PET-OMat-S (machine-learned potential) run on orthorhombic NiLuC2 (Amm2) finished: volume = 11.5 Å³/atom
DFT-PBEsol run on rock salt LaTe finished: volume = 32.6 Å³/atom; vs observed: volume 33.11 Å³/atom (diffraction)
optB88-vdW run on half-Heusler CdLiP (F-43m) finished: volume = 19.6 Å³/atom
PET-OMAD-S (machine-learned potential) run on rock-salt ScS (Fm-3m), at 5 GPa finished: volume = 16.3 Å³/atom; vs observed: ScS (Fm-3m) at ambient pressure: volume 17.23 Å³/atom (diffraction)
DFT-PBEsol run on tetragonal AlGa2As3 (I-4m2) finished: volume = 22.8 Å³/atom
MACE-MPA-0 (machine-learned potential) run on rock salt ScAs (Fm-3m), +1.2% (001) biaxial strain finished: volume = 21.1 Å³/atom; vs observed: unstrained ScAs (Fm-3m): volume 20.39 Å³/atom (diffraction)
PET-OMAD-S (machine-learned potential) run on trigonal Al3P2N (P3m1) finished: volume = 16.8 Å³/atom
CHGNet 0.3.0 (machine-learned potential) run on wurtzite ZnSe (P63mc) finished: volume = 23.7 Å³/atom; vs observed: volume 22.39 Å³/atom (diffraction)
DFT-PBEsol run on trigonal CuPdAuIn (P3m1) finished: volume = 18.5 Å³/atom
DFT-PBE run on AlB2-type TaB2 (P6/mmm) finished: volume = 9.2 Å³/atom; vs observed: volume 8.81 Å³/atom (diffraction)
DFT-PBEsol run on tetragonal Ni2LaP2 (I4/mmm) finished: volume = 14.9 Å³/atom; vs observed: volume 15.47 Å³/atom (diffraction)
DFT (LDA) run on cubic MoSTe (F-43m) finished: volume = 21.3 Å³/atom
AM05 run on cubic V (Im-3m) finished: volume = 12.9 Å³/atom; vs observed: volume 13.85 Å³/atom (300 K, diffraction)
DFT-PBE run on cubic PbCl2 (Fm-3m) finished: volume = 29.3 Å³/atom; vs observed: PbCl2 (Pnma): volume 25.91 Å³/atom (diffraction)
PW91 run on tetragonal PtTa2W (P4/mmm) finished: volume = 17.0 Å³/atom
DFT-PBE run on fcc Li finished: volume = 20.2 Å³/atom; vs observed: volume 21.35 Å³/atom (diffraction)